DFT results

We ran r²SCAN+SOC on MgCd2SeSTe in No. 8 and found that its calculated minimum direct energy gap is 1.437 eV.
We ran DFT-HSE06 on BAl4As4Sb in No. 119 (+3% shear strain between [100] and [001]) and found that its calculated minimum direct energy gap is 1.042 eV, its strain energy is 3.412 meV/atom and its shear stress is 1.646 GPa.
We ran DD-RSH-CAM on MgCdZn4Se2Te4 in No. 21 and found that its calculated minimum direct energy gap is 2.411 eV.
We ran DFT-r2SCAN on Rb2AuCuSe2 in C2/m (+1% uniaxial strain along [001]) and found that its calculated minimum direct energy gap is 1.758 eV.
When B5Bi2As2Sb in No. 160 is calculated with HISS, the calculated minimum direct energy gap is 1.573 eV and the directionally averaged hole effective mass (harmonic mean) is 0.193 m₀.
When In3GaAlN5 in R3m (-1.5% biaxial strain in the (10-10) plane) is calculated with evGW0@r²SCAN, the calculated minimum direct energy gap is 1.021 eV.
When SnSi2 in I-4m2 (+2% biaxial strain in the (001) plane) is calculated with evGW0@r²SCAN, the calculated minimum direct energy gap is 0.648 eV.
We ran DFT-HSE06 on SnGeSi4 in No. 156 (at 2 GPa) and found that its calculated minimum direct energy gap is 0.966 eV.
When ordered Sr2Zn0.5Cd0.5As2 in No. 8 (on the lattice of Ca4ZnCdAs4) is calculated with PBEsol0, the calculated minimum direct energy gap is 2.055 eV.
When SrPbSn2O6 in R3 is calculated with DFT-PBEsol, the calculated minimum direct energy gap is 2.640 eV.
We ran DFT-PBEsol on CsK2TlCl4 in No. 10 (+1.6% biaxial strain in the (001) plane) and found that its calculated minimum direct energy gap is 4.057 eV.
When BaSrLa4Mg2O10 in I422 is calculated with DFT-HSE06, the calculated minimum direct energy gap is 5.054 eV.
We ran TPSSh on ScInN2 in P4/nmm (-1.5% biaxial strain in the (001) plane) and found that its calculated minimum direct energy gap is 1.323 eV.
When Ba2ZnH6 in P-3m1 (-1.2% biaxial strain in the (0001) plane) is calculated with DSH, the calculated minimum direct energy gap is 3.535 eV.
We ran DFT-HSE06 on Cs2PdH4 in No. 136 (+2.4% uniaxial strain along [001]) and found that its calculated minimum direct energy gap is 4.154 eV.
We ran DFT-HSE06 on half-Heusler LiAlSi and found that its calculated minimum direct energy gap is 2.306 eV.
When ordered LiAl0.5In0.5Se2 in No. 82 is calculated with HISS, the calculated minimum direct energy gap is 3.711 eV, the directionally averaged hole effective mass (harmonic mean) is 0.639 m₀, the Voigt–Reuss–Hill shear modulus is 18.39 GPa, the E_Hill is 47.70 GPa, the C11 is 53.92 GPa and the C12 is 26.58 GPa.
We ran DFT-r2SCAN on ScLiO2 in No. 194 and found that its calculated minimum direct energy gap is 4.344 eV.
We ran DFT-HSE06 on CdZn4S5 in R3m and found that its calculated minimum direct energy gap is 2.699 eV. Experiment gives CdZn4S5 (alloy, F-43m) a band gap of 3.25 eV (film, 190 nm, optical absorption).
We ran HSEsol on NaAlSe2S in No. 8 (on the lattice of NaTlSe2S) and found that its calculated minimum direct energy gap is 1.329 eV.
We ran mBEEF on ordered Zn1.5Hg0.5WO4 in No. 1 (+2.4% uniaxial strain along [001], other dimensions held) and found that its calculated minimum direct energy gap is 1.637 eV.
We ran HSEsol on ordered Sn0.5Ge0.5 in No. 12 (at 8 GPa) and found that its calculated minimum direct energy gap is 0.695 eV.
When ordered Li0.5Rb0.5NaSe in No. 99 is calculated with DFT (LDA), the calculated minimum direct energy gap is 1.561 eV.
When ordered Cs0.5Li0.5CuBr2 in No. 23 (-0.5% uniaxial strain along [100]) is calculated with DFT-r2SCAN, the calculated minimum direct energy gap is 3.070 eV.
When Li3Nb2BiO9 in No. 164 is calculated with B3PW91, the calculated minimum direct energy gap is 3.869 eV.
When CdN6 in No. 5 is calculated with r²SCAN+SOC, the calculated minimum direct energy gap is 2.759 eV.
When ordered Mg0.5Zn0.5Te in No. 115 is calculated with DFT-HSE06, the calculated minimum direct energy gap is 2.560 eV.
We ran SCAN0 on CsN3 in No. 166 and found that its calculated minimum direct energy gap is 6.218 eV.
When Sr5CaO6 in No. 12 is calculated with PBEsol0, the calculated minimum direct energy gap is 5.581 eV.
When stannite-type Cu2CdSiTe4 (+1.5% biaxial strain in the (001) plane) is calculated with TASK, the calculated minimum direct energy gap is 1.041 eV.
When RbCsMgBrCl3 in No. 107 is calculated with SCAN+rVV10, the calculated minimum direct energy gap is 5.419 eV.
When TiSn2Se6 in No. 12 (on the lattice of HfSn2Se6) is calculated with HISS, the calculated minimum direct energy gap is 1.153 eV.